C9H12ClN (P-1): calculated and measured properties

Volume. Calculations give 9.48 Å³/atom with r2SCAN+rVV10. Measurements give 9.92 Å³/atom (173 K, diffraction).